Simulation summary

## MgZnTe$_2$ (P6$_3$mc, hexagonal)
PET-OMAD-S+D3(BJ) (machine-learned potential) results
directionally averaged lattice thermal conductivity κ$_L$ at 300 K: 6.210 W/(m K)
κ$_L$ (⊥ c, 300 K): 6.637 W/(m K)
phonon thermal conductivity along the c-axis at 300 K: 5.356 W/(m K)
mean phonon thermal conductivity κ$_{ph}$ at 300 K, excluding phonon-isotope scattering: 6.397 W/(m K)

## K2S (Fm-3m), at 3 GPa
PET-MAD-S 1.6 (machine-learned potential) results
directionally averaged lattice thermal conductivity κ$_L$ at 300 K: 7.606 W/(m K)
mean phonon thermal conductivity κ$_{ph}$ at 300 K, excluding phonon-isotope scattering: 7.668 W/(m K)

## ScAlN$_2$ (P$\bar{4}$m2, tetragonal), +1.5% biaxial strain in the (100) plane
PET-OMat-S (machine-learned potential) results
directionally averaged lattice thermal conductivity κ$_L$ at 300 K: 80.92 W/(m K)
κ$_L$ (⊥ c, 300 K): 90.49 W/(m K)
phonon thermal conductivity along the c-axis at 300 K: 61.79 W/(m K)
mean phonon thermal conductivity κ$_{ph}$ at 300 K, excluding phonon-isotope scattering: 80.98 W/(m K)

## MgHgS$_2$ (P$\bar{4}$m2, tetragonal)
PET-MAD-S 1.6 (machine-learned potential) results
remark: doubtful
directionally averaged lattice thermal conductivity κ$_L$ at 300 K: 2.569 W/(m K)
κ$_L$ (⊥ c, 300 K): 3.221 W/(m K)
phonon thermal conductivity along the c-axis at 300 K: 1.266 W/(m K)
mean phonon thermal conductivity κ$_{ph}$ at 300 K, excluding phonon-isotope scattering: 2.617 W/(m K)

## aluminium arsenide (AlAs), at 2 GPa
DFT (PBEsol) results
directionally averaged lattice thermal conductivity κ$_L$ at 300 K: 75.25 W/(m K)
mean phonon thermal conductivity κ$_{ph}$ at 300 K, excluding phonon-isotope scattering: 75.25 W/(m K)
observed: AlAs (zincblende, F-43m) at ambient pressure: thermal conductivity = 0.8 W/(cm K)

## cadmium(II) telluride (CdTe)
DFT (PBEsol) results
directionally averaged lattice thermal conductivity κ$_L$ at 300 K: 6.376 W/(m K)
mean phonon thermal conductivity κ$_{ph}$ at 300 K, excluding phonon-isotope scattering: 6.539 W/(m K)
observed: thermal conductivity = 5.85 W/(m K) (sphalerite, 300 K)

## rock-salt calcium monoselenide (Fm$\bar{3}$m, cubic), +1% biaxial strain in the (001) plane
PET-OMat-S (machine-learned potential) results
directionally averaged lattice thermal conductivity κ$_L$ at 300 K: 11.23 W/(m K)
κ$_L$ (⊥ c, 300 K): 10.68 W/(m K)
phonon thermal conductivity along the c-axis at 300 K: 12.35 W/(m K)
mean phonon thermal conductivity κ$_{ph}$ at 300 K, excluding phonon-isotope scattering: 12.13 W/(m K)

## B$_2$AlN$_3$ (I$\bar{4}$m2, tetragonal)
PET-MAD-S 1.6 (machine-learned potential) results
directionally averaged lattice thermal conductivity κ$_L$ at 300 K: 200.3 W/(m K)
κ$_L$ (⊥ c, 300 K): 231.2 W/(m K)
mean phonon thermal conductivity κ$_{ph}$ at 300 K, excluding phonon-isotope scattering: 215.3 W/(m K)

## LiF (Fm-3m), at 3 GPa
DFT (PBEsol) results
directionally averaged lattice thermal conductivity κ$_L$ at 300 K: 18.60 W/(m K)
mean phonon thermal conductivity κ$_{ph}$ at 300 K, excluding phonon-isotope scattering: 18.76 W/(m K)
observed: LiF (Fm-3m) at ambient pressure: thermal conductivity = 0.113 W/(cm K), or 11.3 W/(m K) (single crystal, at 273 or 293 K)

## In$_2$GaP$_2$As (I$\bar{4}$m2, tetragonal)
PET-OMat-S (machine-learned potential) results
directionally averaged lattice thermal conductivity κ$_L$ at 300 K: 18.72 W/(m K)
κ$_L$ (⊥ c, 300 K): 21.14 W/(m K)
mean phonon thermal conductivity κ$_{ph}$ at 300 K, excluding phonon-isotope scattering: 18.89 W/(m K)

## wurtzite boron monophosphide
PET-OMAD-S (machine-learned potential) results
directionally averaged lattice thermal conductivity κ$_L$ at 300 K: 431.9 W/(m K)
κ$_L$ (⊥ c, 300 K): 456.5 W/(m K)
phonon thermal conductivity along the c-axis at 300 K: 382.6 W/(m K)
mean phonon thermal conductivity κ$_{ph}$ at 300 K, excluding phonon-isotope scattering: 469.7 W/(m K)
observed: BP (F-43m): thermal conductivity = 490 W/(m K), thermal conductivity = 490 W/(m K) (295 K, time-domain thermoreflectance); BP (zincblende, F-43m): thermal conductivity = 4.6 W/(cm K), or 460 W/(m K)

## antifluorite dilithium oxide
DFT (PBEsol) results
directionally averaged lattice thermal conductivity κ$_L$ at 300 K: 21.22 W/(m K)
mean phonon thermal conductivity κ$_{ph}$ at 300 K, excluding phonon-isotope scattering: 21.93 W/(m K)

## boron nitride (BN) (F$\bar{4}$3m, cubic)
DFT (PBEsol) results
directionally averaged lattice thermal conductivity κ$_L$ at 300 K: 888.2 W/(m K)
mean phonon thermal conductivity κ$_{ph}$ at 300 K, excluding phonon-isotope scattering: 1874 W/(m K)
observed: thermal conductivity = 7.6 W/(cm K) (zincblende, 298 K)

## In3AlN4 (P3m1)
PET-MAD-S 1.6 (machine-learned potential) results
directionally averaged lattice thermal conductivity κ$_L$ at 300 K: 54.89 W/(m K)
κ$_L$ (⊥ c, 300 K): 61.58 W/(m K)
phonon thermal conductivity along the c-axis at 300 K: 41.50 W/(m K)
mean phonon thermal conductivity κ$_{ph}$ at 300 K, excluding phonon-isotope scattering: 55.25 W/(m K)

## 2H-germanium carbide
PET-OMAD-S+D3(BJ) (machine-learned potential) results
directionally averaged lattice thermal conductivity κ$_L$ at 300 K: 261.9 W/(m K)
κ$_L$ (⊥ c, 300 K): 271.9 W/(m K)
phonon thermal conductivity along the c-axis at 300 K: 241.9 W/(m K)
mean phonon thermal conductivity κ$_{ph}$ at 300 K, excluding phonon-isotope scattering: 912.7 W/(m K)

## zinc-blende ZnSe (F-43m), +0.75% biaxial strain in the (001) plane
PET-MAD-S 1.6 (machine-learned potential) results
directionally averaged lattice thermal conductivity κ$_L$ at 300 K: 20.57 W/(m K)
κ$_L$ (⊥ c, 300 K): 20.46 W/(m K)
phonon thermal conductivity along the c-axis at 300 K: 20.81 W/(m K)
mean phonon thermal conductivity κ$_{ph}$ at 300 K, excluding phonon-isotope scattering: 21.94 W/(m K)
observed: unstrained ZnSe (F-43m): thermal conductivity = 18 W/(m K) (polycrystal, CVD), thermal conductivity = 0.19 W/(cm K) (300 K, lattice part)

## MgZn$_3$S$_4$ (P$\bar{4}$3m, cubic)
PET-MAD-S 1.6 (machine-learned potential) results
directionally averaged lattice thermal conductivity κ$_L$ at 300 K: 19.95 W/(m K)
mean phonon thermal conductivity κ$_{ph}$ at 300 K, excluding phonon-isotope scattering: 21.03 W/(m K)

## rutile zinc(II) fluoride (P4$_2$/mnm, tetragonal)
PET-OMAD-S (machine-learned potential) results
directionally averaged lattice thermal conductivity κ$_L$ at 300 K: 7.210 W/(m K)
κ$_L$ (⊥ c, 300 K): 6.398 W/(m K)
phonon thermal conductivity along the c-axis at 300 K: 8.834 W/(m K)
mean phonon thermal conductivity κ$_{ph}$ at 300 K, excluding phonon-isotope scattering: 7.283 W/(m K)

## carborundum (SiC) (P3m1, trigonal)
PET-MAD-S 1.6 (machine-learned potential) results
directionally averaged lattice thermal conductivity κ$_L$ at 300 K: 411.3 W/(m K)
κ$_L$ (⊥ c, 300 K): 435.4 W/(m K)
phonon thermal conductivity along the c-axis at 300 K: 363.1 W/(m K)
mean phonon thermal conductivity κ$_{ph}$ at 300 K, excluding phonon-isotope scattering: 453.0 W/(m K)
observed: SiC (4H, P63mc): thermal conductivity = 345 W/(m K) (single crystal, along c, 300 K, semi-insulating); SiC (hexagonal α, P63mc): thermal conductivity = 490 W/(m K) (single crystal, in the basal plane, 298 K); SiC (phase not stated): thermal conductivity = 4.9 W/(cm K), or 490 W/(m K) (300 K)

## zirconium(IV) silicate (ZrSiO$_4$) (I4$_1$/amd, tetragonal)
PET-MAD-S 1.6+D3(BJ) (machine-learned potential) results
directionally averaged lattice thermal conductivity κ$_L$ at 300 K: 23.42 W/(m K)
κ$_L$ (⊥ c, 300 K): 20.66 W/(m K)
phonon thermal conductivity along the c-axis at 300 K: 28.95 W/(m K)
mean phonon thermal conductivity κ$_{ph}$ at 300 K, excluding phonon-isotope scattering: 24.00 W/(m K)
observed: thermal conductivity = 6.1 W/(m K) (zircon, ceramic), thermal conductivity = 0.0401 W/(cm K) (zircon, single crystal, in the basal plane, 318.7 K, natural crystal with some impurity), thermal conductivity = 4.05 W/(m K) (zircon, single crystal, along c, 311 K, natural mineral, high vacuum apparatus)

## rock-salt strontium monoselenide (Fm$\bar{3}$m, cubic), -3% biaxial strain in the (001) plane
PET-OMat-S (machine-learned potential) results
directionally averaged lattice thermal conductivity κ$_L$ at 300 K: 15.97 W/(m K)
κ$_L$ (⊥ c, 300 K): 18.67 W/(m K)
phonon thermal conductivity along the c-axis at 300 K: 10.57 W/(m K)
mean phonon thermal conductivity κ$_{ph}$ at 300 K, excluding phonon-isotope scattering: 16.93 W/(m K)

## NaZnAs (P4/nmm, tetragonal)
PET-MAD-S 1.6+D3(BJ) (machine-learned potential) results
directionally averaged lattice thermal conductivity κ$_L$ at 300 K: 3.058 W/(m K)
κ$_L$ (⊥ c, 300 K): 3.592 W/(m K)
phonon thermal conductivity along the c-axis at 300 K: 1.991 W/(m K)
mean phonon thermal conductivity κ$_{ph}$ at 300 K, excluding phonon-isotope scattering: 3.082 W/(m K)

## AlBNP (P3m1)
PET-MAD-S 1.6 (machine-learned potential) results
directionally averaged lattice thermal conductivity κ$_L$ at 300 K: 193.8 W/(m K)
κ$_L$ (⊥ c, 300 K): 225.5 W/(m K)
phonon thermal conductivity along the c-axis at 300 K: 130.6 W/(m K)
mean phonon thermal conductivity κ$_{ph}$ at 300 K, excluding phonon-isotope scattering: 198.7 W/(m K)

## rutile magnesium difluoride (P4$_2$/mnm, tetragonal)
PET-OMat-S (machine-learned potential) results
directionally averaged lattice thermal conductivity κ$_L$ at 300 K: 17.82 W/(m K)
κ$_L$ (⊥ c, 300 K): 14.78 W/(m K)
phonon thermal conductivity along the c-axis at 300 K: 23.91 W/(m K)
mean phonon thermal conductivity κ$_{ph}$ at 300 K, excluding phonon-isotope scattering: 18.08 W/(m K)
observed: thermal conductivity = 15 W/(m K) (293 K), thermal conductivity = 21 W/(m K) (single crystal, in the basal plane), thermal conductivity = 0.21 W/(cm K) (single crystal, along c, at 273 or 293 K)